Sc2Se2Te (Immm), at 1 GPa | LAK | volume: 27.7 Å³/atom
H3BOF4 (P-1), at 6 GPa | PET-OMAD-S+D3(BJ) (machine-learned potential) | volume: 7.5 Å³/atom; vs measured: H3BOF4 (P-1) at ambient pressure: volume = 9.84 Å³/atom (diffraction)
L10 MnPd, +1% biaxial strain in the (001) plane | r²SCAN | volume: 15.0 Å³/atom; vs measured: unstrained MnPd (P4/mmm): volume = 14.84 Å³/atom (diffraction)
zinc-blende CdS (F-43m), +1.6% uniaxial strain along [111] | LDA | volume: 24.2 Å³/atom; vs measured: unstrained CdS (F-43m): volume = 24.81 Å³/atom (diffraction)
Zn2PtAg (P4/mmm) | r²SCAN | volume: 14.9 Å³/atom
ZnTiO3 (P-1) | r²SCAN | volume: 14.1 Å³/atom
Ga4AlP4As (I-4m2) | MS0 | volume: 20.9 Å³/atom
Sc3Ru2Tl (P4/mmm) | PET-OMAD-S (machine-learned potential) | volume: 18.0 Å³/atom
Zr2PdSb3 (P-4m2), +1.5% biaxial strain in the (001) plane | SCAN | volume: 22.5 Å³/atom
InBNP (P3m1), at 2.5 GPa | PET-OMAD-S (machine-learned potential) | volume: 13.5 Å³/atom
cubic InN | SOGGA11 | volume: 15.8 Å³/atom; vs measured: InN (P63mc): volume = 15.39 Å³/atom (diffraction)
YFeC (P4/nmm) | PET-OMat-S (machine-learned potential) | volume: 14.9 Å³/atom